First-principles data

Formula & Symmetry & System & Theory & Remark & Result & measured \\
\hline
Ca$_3$Mg$_2$Cu$_2$As$_4$ & P$\bar{3}$m1, #164 & point defect Bi$_{\mathrm{Ca}}$ (9-fold site), 1 in 9 & hybrid DFT (HSE06) & doubtful & calculated largest energy gap near the Fermi level 0.329 eV & - \\
FrPbCO$_3$F & P$\bar{6}$m2, #187 & point defect F$_{\mathrm{i}}$ (q = 0), 28-atom cell & hybrid DFT (HSE06) & doubtful: the k-mesh, or the interpolation on it, may be too coarse & calculated largest energy gap near the Fermi level 4.615 eV & - \\
BaGa$_2$B$_2$O$_7$ & Cmcm, #63 & point defect V$_{\mathrm{B}}$ (q = 0), 24-atom cell & hybrid DFT (HSE06) & - & calculated largest energy gap near the Fermi level 2.567 eV; calculated gap between the highest occupied and lowest unoccupied levels 2.545 eV; total spin magnetic moment of the cell 3 μB; maximum local spin moment 0.938 μB & - \\
Sr2ScSbO6 & C2/m & Sn substituting for Sb, 1 in 4 & WC & - & calculated largest energy gap near the Fermi level 3.631 eV; calculated gap between the highest occupied and lowest unoccupied levels 0.000 eV & - \\
Cd$_4$S$_3$Se & P$\bar{4}$m2, #115 & - & TASK & - & calculated largest energy gap near the Fermi level 2.336 eV; calculated gap between the highest occupied and lowest unoccupied levels 2.336 eV & - \\
Zn3Ta2O8 & C2/c & - & r²SCAN+D3(BJ)-ATM & - & calculated largest energy gap near the Fermi level 4.201 eV; calculated gap between the highest occupied and lowest unoccupied levels 4.201 eV & band gap = 4.5 eV (powder, UV-Vis diffuse reflectance) \\
Rb$_2$PtC$_4$N$_4$ & C2/c, #15 & - & DFT (PBEsol) & - & calculated largest energy gap near the Fermi level 2.195 eV; calculated gap between the highest occupied and lowest unoccupied levels 2.195 eV & - \\
BaMg$_2$Sb$_2$ & C2/c, #15 & - & DFT (PBEsol) & - & calculated largest energy gap near the Fermi level 1.070 eV; calculated gap between the highest occupied and lowest unoccupied levels 1.070 eV & - \\
Ac2MnO2Se2 & P-1 & - & SCAN & - & calculated largest energy gap near the Fermi level 1.995 eV; calculated gap between the highest occupied and lowest unoccupied levels 1.995 eV & - \\
Bi$_3$InO$_6$ & R$\bar{3}$, #148 & point defect Se$_{\mathrm{O}}$ (4-fold site), 1 in 24 & DD-PBE0 & - & calculated largest energy gap near the Fermi level 3.081 eV; calculated gap between the highest occupied and lowest unoccupied levels 3.081 eV & - \\
CaZrO$_3$ & R$\bar{3}$, #148 & point defect F$_{\mathrm{O}}$, 1 in 18 & hybrid DFT (HSE06) & - & calculated largest energy gap near the Fermi level 5.406 eV; calculated gap between the highest occupied and lowest unoccupied levels 0.000 eV & - \\
LuF$_3$ & Pm$\bar{3}$m, #221 & point defect S$_{\mathrm{F}}$, 1 in 24 & DD-RSH-CAM & doubtful & calculated largest energy gap near the Fermi level 6.351 eV & - \\
Hg$_2$Zn$_3$Se$_5$ & Cm, #8 & point defect Te$_{\mathrm{Se}}$ (site 2 of 5), 1 in 15 & GW (G0W0@HSE06) & - & calculated largest energy gap near the Fermi level 1.132 eV; calculated gap between the highest occupied and lowest unoccupied levels 1.132 eV & - \\
MgB$_7$ & C2/m, #12 & point defect N$_{\mathrm{B}}$ (site 2 of 5), 1 in 56 & DD-r²SCANH & - & calculated largest energy gap near the Fermi level 1.157 eV; calculated gap between the highest occupied and lowest unoccupied levels 0.771 eV & undoped MgB7 (Imma): band gap = 1.9 eV (single crystal, UV-vis spectroscopy) \\
GeSi$_5$N$_8$ & I$\bar{4}$, #82 & point defect V$_{\mathrm{N}}$ (q = 0) (next to 3 Si), 28-atom cell & hybrid DFT (HSE06) & - & calculated largest energy gap near the Fermi level 1.547 eV; calculated gap between the highest occupied and lowest unoccupied levels 1.145 eV; total spin magnetic moment of the cell 1 μB; maximum local spin moment 0.219 μB & - \\
Pb$_3$SSe$_2$ & P$\bar{1}$, #2 & point defect As$_{\mathrm{Se}}$ (site 1 of 2), 1 in 8 & hybrid DFT (HSE06) & - & calculated largest energy gap near the Fermi level 0.425 eV; calculated gap between the highest occupied and lowest unoccupied levels 0.000 eV & - \\
Y$_2$VO$_5$ & C2/c, #15 & - & hybrid DFT (HSE06) & doubtful & calculated largest energy gap near the Fermi level 2.777 eV & - \\
CdHgZnSe$_3$ & P3m1, #156 & - & r²SCANh & - & calculated largest energy gap near the Fermi level 0.865 eV; calculated gap between the highest occupied and lowest unoccupied levels 0.865 eV & - \\
CaBi$_2$ZrO$_6$ & R3, #146 & - & hybrid DFT (HSE06) & - & calculated largest energy gap near the Fermi level 4.414 eV; calculated gap between the highest occupied and lowest unoccupied levels 4.414 eV & - \\
Y$_2$O$_2$BrI & P4mm, #99 & point defect Se$_{\mathrm{Br}}$, 1 in 4 & r²SCAN+D3(BJ) & - & calculated largest energy gap near the Fermi level 3.177 eV; calculated gap between the highest occupied and lowest unoccupied levels 0.522 eV & - \\
Cr$_2$Si$_2$O$_7$ & C2/m, #12 & point defect Sn$_{\mathrm{Cr}}$, 1 in 6 & hybrid DFT (HSE06) & not the ground state & calculated largest energy gap near the Fermi level 1.561 eV; calculated gap between the highest occupied and lowest unoccupied levels 1.235 eV; total spin magnetic moment of the cell 14 μB; maximum local spin moment 2.614 μB & - \\
Ca$_3$WO$_6$ & R$\bar{3}$, #148 & point defect Ta$_{\mathrm{W}}$ (site 1 of 2), 1 in 4 & hybrid DFT (HSE06) & - & calculated largest energy gap near the Fermi level 4.571 eV; calculated gap between the highest occupied and lowest unoccupied levels 0.397 eV; total spin magnetic moment of the cell 1 μB; maximum local spin moment 0.145 μB & undoped Ca3WO6 (P21/c): band gap = 3.6 eV (powder, diffuse reflectance) \\
BeAs$_2$ & P2$_1$/c, #14 & - & DFT (r2SCAN) & - & calculated largest energy gap near the Fermi level 1.018 eV; calculated gap between the highest occupied and lowest unoccupied levels 1.018 eV & - \\
Al7PAs6 & Cm & - & DD-r²SCANH+SOC & - & calculated largest energy gap near the Fermi level 2.305 eV; calculated gap between the highest occupied and lowest unoccupied levels 2.305 eV & - \\